K2 Te2 Zn1 (C2/c, #15), Cu_{i}[0] center, 30 atoms per supercell | DFT-HSE06 | calculated max. energy gap near E$_{F}$ 1.940 eV | calculated energy separation between the highest filled and lowest empty states 0.000 eV [measured: undoped K2 Te2 Zn1 (Ibam): band gap 3.0 eV (powder, optical)]
ErNaCs$_{2}$F$_{6}$ (I4/mmm) | DFT-HSE06 (remark: not the ground state; doubtful: the cell isn't fully relaxed) | calculated max. energy gap near E$_{F}$ 7.497 eV | calculated energy separation between the highest filled and lowest empty states 7.497 eV | maximum spin magnetic moment on a single atom 2.961 μ_B
Zn$_{3}$CdSTe$_{3}$ (Pm) | DFT-r2SCAN | calculated max. energy gap near E$_{F}$ 1.266 eV | calculated energy separation between the highest filled and lowest empty states 1.266 eV
ordered Hg$_{0.5}$Zn$_{0.5}$Se (P3m1) | SCAN0 | calculated max. energy gap near E$_{F}$ 1.211 eV | calculated energy separation between the highest filled and lowest empty states 1.211 eV